Calculated properties

r2SCAN+rVV10 run on fluorite-type CoSi2 finished: volume = 12.5 Å³ per atom; vs measured: volume 12.87 Å³/atom (diffraction)
r²SCAN run on Li2SnGeS4 (I-42m, no. 121) finished: volume = 20.4 Å³ per atom
rVV10 run on Hf2TiS5Se (Cm), +3% uniaxial strain along [100] finished: volume = 22.6 Å³ per atom
TM run on YMgPt2Sb2 (P-4m2) finished: volume = 22.0 Å³ per atom
MS1 run on AlB2N3 (P-4m2), at 1.5 GPa finished: volume = 7.2 Å³ per atom
HSEsol run on Rb2AuBr (Fm-3m, no. 225) finished: volume = 34.3 Å³ per atom
r²SCAN run on Ba3CaTe4 (Cmmm, no. 65) finished: volume = 41.2 Å³ per atom
PET-MAD-S 1.6 (machine-learned potential) run on FrNiH (Cmcm, no. 63) finished: volume = 24.6 Å³ per atom